Computed values

Compound, Symmetry, System, lab value, Theory, Remark, Result
trigonal lithium zirconium nitride (Li2ZrN2), P-3m1, -, -, HSE06@PBE, -, calculated E_gap 2.95 eV
tetragonal ScGeInTe4, I-4m2, -, -, PBEsol, -, density 6.123 g/cm³; average nearest-neighbor distance 2.867 Å; cell length a 5.892 Å; lattice parameter c 11.61 Å; mean distance between the indium site and the 6 closest atoms 2.960 Å
CrTiNbN3, P3m1, -3% biaxial strain in the (0001) plane, -, PBEsol, -, calculated E_gap 0.00 eV
Ge2VSbS5, P3m1, -, -, LDA, -, largest single-site spin moment (m_max) 1.917 μB
ilmenite-type lithium niobate, -, -0.75% isotropic strain within the (0001) plane, unstrained LiNbO3 (R3c): optical gap = 3.85 eV (optical absorption), PBEsol, -, calculated E_gap 3.95 eV
antifluorite magnesium stannide, -, -, "density = 3.5 g/cm³ (cubic), a = 6.765 Å (antifluorite, 298 K)", PBEsol, -, density 3.620 g/cm³; average nearest-neighbor distance 2.921 Å; cell length a 6.746 Å; mean distance between the tin site and the 8 closest atoms 2.921 Å
rhombohedral Sn3HfO8, R-3, -, -, PBE, -, average volume per atom 11.6 Å3/atom
cubic NaLiTa2O6, Fm-3m, -, -, PBEsol, -, average volume per atom 12.2 Å3/atom
tetragonal iron(II) selenide (FeSe), P4/nmm, -, -, r²SCAN+rVV10, not the ground state; doubtful, DOS near EF (about ±0.2 eV) 0.749 states/eV per atom; Fermi-surface average of vF 2.419 10⁵ m/s
rubidium iodide (RbI), -, two-dimensional (2D) nanosheet, -, r2SCAN, doubtful: it includes the strain energy of another functional's geometry, formation energy per atom -1.76 eV per atom
aluminum (Al), -, face-centered cubic starting structure, volume = 16.41 Å³/atom (diffraction), PET-MAD-S 1.6 (machine-learned potential), -, average volume per atom 15.9 Å3/atom
19H-SiC, P3m1, -, SiC (phase not stated): formation enthalpy = -15 kcal/mol (298 K), PBE, -, formation energy per atom -0.27 eV per atom
trigonal Sc5AlN6, P31m, -, -, PBE, -, directionally averaged hole effective mass (harmonic mean) 0.382 m0
zinc-blende scandium nitride, -, -, ScN (Fm-3m): volume = 11.39 Å³/atom (diffraction), PBEsol, -, average volume per atom 14.2 Å3/atom
cubic Cs2NaFeF6, Fm-3m, -, -, BLYP, -, magnetization M 0.50 μ_B/atom
Mo2S3Se, C2/m, +0.8% biaxial strain in the (100) plane, -, GFN1-xTB (tight binding), -, calculated smallest valence-to-conduction band gap at the same k-point 1.651 eV
trigonal selenium (Se), P3121, -, band gap = 1.74 eV, PBEsol+D3, -, calculated E_gap 0.38 eV
tetragonal Ge2SnTiO6, P4/mmm, -, -, PBE, -, average volume per atom 12.6 Å3/atom
orthorhombic Na3AgS2, Ibam, +1% isotropic strain within the (001) plane, -, PBEsol, -, me* 0.37 m0
hexagonal GeSiO4, P63mc, at 20 GPa, -, HSE06@PBE, -, calculated E_gap 6.94 eV
trigonal CsMgBiH6, P3m1, -, -, r2SCAN, doubtful: the cell is unstable against strain in DFT, Hill-averaged shear modulus GH 3.07 GPa; VRH-averaged elastic modulus E 8.25 GPa; elastic stiffness coefficient c11 12.79 GPa; elastic stiffness coefficient c12 8.38 GPa; elastic stiffness coefficient c13 5.82 GPa; elastic stiffness coefficient c33 14.25 GPa
hexagonal LaGa2, P6/mmm, -, "formation enthalpy = -207.6 kJ/mol (298 K, direct synthesis calorimetry)", SevenNet-0 (machine-learned potential), -, formation energy per atom -0.71 eV per atom
trigonal lanthanum lutetium oxide (LaLuO3), P3m1, +2% isotropic strain within the (0001) plane, "unstrained LaLuO3 (perovskite, Pnma): optical gap = 5.6 eV", HSE03, -, calculated smallest valence-to-conduction band gap at the same k-point 5.005 eV
orthorhombic TaTiN2, Imm2, -, -, PBE, -, average volume per atom 10.4 Å3/atom